DFT results

AlSb (Cmcm), +1.5% uniaxial strain along [010]
functional: r²SCAN+D3(BJ)+SOC
remark: doubtful: it relaxed to a cell whose proportions differ from the given one's by over 8%
mean atomic volume: 24.3 A^3/atom
experiment: unstrained AlSb (F-43m): volume = 28.86 Å³/atom (diffraction)

rock-salt NiO, -1% (110) biaxial strain
functional: GGA-PBE
mean atomic volume: 9.3 A^3/atom
experiment: unstrained NiO (Fm-3m): volume = 9.12 Å³/atom (diffraction)

cubic CsPbF3 (Pm-3m), +1% uniaxial strain along [111]
functional: GGA-PBE
mean atomic volume: 23.2 A^3/atom
experiment: unstrained CsPbF3 (Pm-3m): volume = 22.12 Å³/atom (diffraction)

InBSb<sub>2</sub> (Cm)
functional: MACE-MPA-0 (machine-learned potential)
mean atomic volume: 22.6 A^3/atom

Sr<sub>2</sub>HfMnO<sub>6</sub> (P4/mmm), optimization started from an orthorhombic Pmmm cell
functional: GGA-PBEsol
mean atomic volume: 12.5 A^3/atom

AlB2-type TaB<sub>2</sub> (P6/mmm)
functional: GGA-PBE
mean atomic volume: 9.2 A^3/atom
experiment: volume = 8.93 Å³/atom (diffraction)

PbFe<sub>2</sub>HfO<sub>6</sub> (R3)
functional: GGA-PBEsol
mean atomic volume: 11.7 A^3/atom

ordered Si<sub>0.375</sub>Ge<sub>0.625</sub> (Pm)
functional: PET-OMAD-S (machine-learned potential)
mean atomic volume: 21.6 A^3/atom